| Formula | Space group | System | Method | Result | experiment |
|---|---|---|---|---|---|
| BaPdBN | P4/nmm, no. 129 | - | r²SCAN | magnetic moment 0.00 μB per atom | - |
| Sn$_{3}$O$_{4}$F$_{4}$ | C2/c, no. 15 | - | r2SCAN+rVV10 | energy above competing phases 31 meV/atom | - |
| Y$_{10}$Rh$_{3}$Pd$_{27}$ | I4/m, no. 87 | carbon interstitial (C$_{i}$) | GGA-PBEsol | binding energy of one added C atom 2.19 eV; volume that one added C atom takes up 5.0 Å³ | - |
| NaNbTe2 | P-6m2 | - | r2SCAN+rVV10 | shear modulus 28 GPa; Young's modulus 71 GPa | - |
| LiGdHg$_{7}$Zn$_{7}$Se$_{8}$S$_{8}$ | Cm, no. 8 | - | r2SCAN+rVV10 | energy above competing phases 105 meV/atom; cohesive energy 2.84 eV/atom | - |
| Ni7Pd2B8 | C2/m | - | r²SCAN | shear modulus 95 GPa; Young's modulus 254 GPa | - |
| TiAs$_{2}$ | Pnma, no. 62 | - | r²SCAN | magnetic moment 0.00 μB per atom | - |
| Cs$_{3}$Ni$_{2}$Se$_{4}$ | P$\bar{1}$, no. 2 | - | r²SCAN | density 4.49 g/cm³; cohesive energy 3.27 eV/atom | - |
| triclinic CuWO$_{4}$ | - | - | r²SCAN | magnetic moment 0.00 μB per atom | - |
| ZrTaC2 | R-3m | neutral C vacancy | r²SCAN | energy of a vacancy of the most electronegative element 1.03 eV; change of the net moment by a vacancy 0.00 μB | - |
| CsKBi$_{2}$Nb$_{2}$WO$_{12}$ | C2, no. 5 | - | r²SCAN | density 5.65 g/cm³; energy above competing phases 73 meV/atom; cohesive energy 5.47 eV/atom | - |
| SnNbO3F | P21/c | - | r2SCAN+rVV10 | calculated least direct gap 2.12 eV | - |
| Na3PtAu2Sn3 | P-62m | (10-10) surface | r²SCAN | surface energy 0.58 J/m² | - |
| SrLaMgFeO$_{6}$ | P2$_{1}$/m, no. 11 | - | r2SCAN+rVV10 | density 5.90 g/cm³; energy above competing phases -55 meV/atom; cohesive energy 5.80 eV/atom | - |
| Ni$_{4}$TiO$_{6}$ | Fddd, no. 70 | - | r2SCAN+U | shear modulus 90 GPa; Young's modulus 230 GPa | - |
| NaZn2Ta2F15 | P2/c | - | r²SCAN | magnetic moment 0.00 μB per atom | - |
| Al$_{5}$Si$_{18}$C$_{20}$PN$_{4}$ | Pm, no. 6 | - | r²SCAN | calculated band gap 1.98 eV | - |
| (101) ZrCoGe surface | Pnma, no. 62 | - | r²SCAN | work function 3.54 eV | - |
| Mg$_{16}$Hf$_{15}$CoB$_{64}$ | P6/mmm, no. 191 | - | r²SCAN | volume 9.8 Å³ per atom | - |
| LuCuThS4 | P4122 | - | r²SCAN | volume 23.8 Å³ per atom | - |
| HgBe$_{7}$Te$_{8}$ | Pm, no. 6 | hydrogen interstitial (H$_{i}$) | the study of a defect (r2SCAN+rVV10, against HSE06's band edges) | defect's formation energy in mid-gap, under the growth that favours it 1.26 eV | - |
| Ti$_{3}$C$_{2}$Bi | P6$_{3}$/mmc, no. 194 | - | r2SCAN+rVV10 | volume 13.8 Å³ per atom | - |
| Li2Mg10N3F13 | I4/mmm | - | HSE | calculated band gap 4.58 eV | - |
| Na$_{3}$CuMgMo$_{3}$O$_{12}$ | Ia$\bar{3}$, no. 206 | - | the study of doping limits (r2SCAN, against HSE06's band edges) | n-type doping limit below the conduction-band bottom 1.71 eV | - |
| Mg$_{4}$Ru$_{3}$Pt$_{9}$ | Pm$\bar{3}$m, no. 221 | - | r²SCAN | formation energy -0.44 eV per atom | - |
| NiAs-type RhTe | - | - | r2SCAN+rVV10 | density 9.70 g/cm³; energy above competing phases 51 meV/atom; cohesive energy 4.52 eV/atom; states at Fermi level 0.57 per eV per atom | - |
| SnO | P4/ncc, no. 130 | - | HSE06+D3 | calculated least direct gap 1.52 eV; calculated band gap with spin-orbit coupling 1.44 eV; density 5.91 g/cm³; energy above competing phases 147 meV/atom | SnO (P4/nmm): smallest direct gap = 2.5 eV, band gap = 0.7 eV; SnO (tetragonal, P4/nmm): density = 6.446 g/cm³ (273 K) |
| Cs8Zr3Ti11GeTaAsO35 | P1 | - | G0W0 with spin-orbit coupling | calculated band gap 3.57 eV | - |
| TlCrTe2 | R-3m | - | r2SCAN+rVV10 | density 7.56 g/cm³; energy above competing phases 10 meV/atom; cohesive energy 3.20 eV/atom; states at Fermi level 0.31 per eV per atom | - |
| TiRh3Zn2 | P4/nmm | - | r²SCAN | shear modulus 87 GPa; Young's modulus 229 GPa | - |
| (0001) Ba$_{5}$NiBi$_{3}$ surface | P6$_{3}$/mcm, no. 193 | - | r²SCAN | ionization energy 2.70 eV | - |
| Li$_{2}$CdCl$_{4}$ | Fd$\bar{3}$m, no. 227 | - | G₀W₀@r2SCAN | calculated band gap by G0W0 6.63 eV | - |